HSE06 predicts that orthorhombic Ca3Ti2O7 [Cmcm, #63] has a theoretical band-gap energy of 3.80 eV. Experiment gives Ca3Ti2O7 (Cmc21) a band gap of 3.94 eV (single crystal, 300 K, optical absorption).